Simulation summary

formula & space group & case & experimental value & functional & formation energy per atom [eV atom⁻¹] \\
\hline
BBaH3O4 & R3, no. 146 & - & - & r²SCAN+rVV10 & -2.0 \\
Co2O3 & C2/m, no. 12 & - & - & r²SCAN+U & -1.1 \\
LaLi6Sb3 & R-3m, no. 166 & - & - & r²SCAN+D4 & -0.9 \\
TlSbSe2 & P21/c & - & - & r²SCAN+rVV10 & -0.4 \\
Cs2O11Ta4 & R-3m, no. 166 & - & - & r2SCAN meta-GGA & -2.9 \\
GeIrO6Sr & P312, no. 149 & - & - & r2SCAN meta-GGA & -1.7 \\
AgCuFe2Te4 & Pm, no. 6 & - & - & r2SCAN meta-GGA & -0.1 \\
CeO6Pt2 & P-31m, no. 162 & - & - & r2SCAN meta-GGA & -1.6 \\
AlLa2NO3 & I4mm, no. 107 & - & - & r2SCAN meta-GGA & -3.0 \\
Ag3CsO2 & P-3m1, no. 164 & - & - & r2SCAN meta-GGA & -0.5 \\
Cs2RbAg3 & P-3m1 & - & - & r2SCAN meta-GGA & 0.2 \\
AlHTe & Pmn21, no. 31 & - & - & HSE06 hybrid DFT & -0.3 \\
Cs3RbBr4 & Im-3m & - & - & r²SCAN+rVV10 & -2.0 \\
BO3Y & Cm, no. 8 & spin polarization neglected & - & r2SCAN meta-GGA & -3.3 \\
AlMgO4Sc & R3m, no. 160 & - & - & r2SCAN meta-GGA & -3.4 \\
B2BaCPd2 & I4/mmm, no. 139 & - & - & r2SCAN meta-GGA & -0.3 \\
Gd3Mg5Tl4 & P2/m, no. 10 & - & - & r2SCAN meta-GGA & -0.3 \\
CuF8Na6 & P-6m2, no. 187 & - & - & r2SCAN meta-GGA & -2.7 \\
NiPt & R-3m, no. 166 & - & NiPt (P4/mmm): formation enthalpy = -19 kJ/mol (298 K, calorimetry) & DFT (PBE) & -0.1 \\
PtSnO4 & I41md & - & - & r2SCAN meta-GGA & -1.2 \\
BiCaNa & F-43m, no. 216 & - & - & HSEsol & -0.8 \\
AgCaSr & Pnma, no. 62 & - & - & r2SCAN meta-GGA & -0.2 \\
hexagonal Sb2Te & P-3m1 & - & - & r²SCAN+D4 & -0.1 \\
LaNiP & P63/mmc & - & - & r2SCAN meta-GGA & -1.3 \\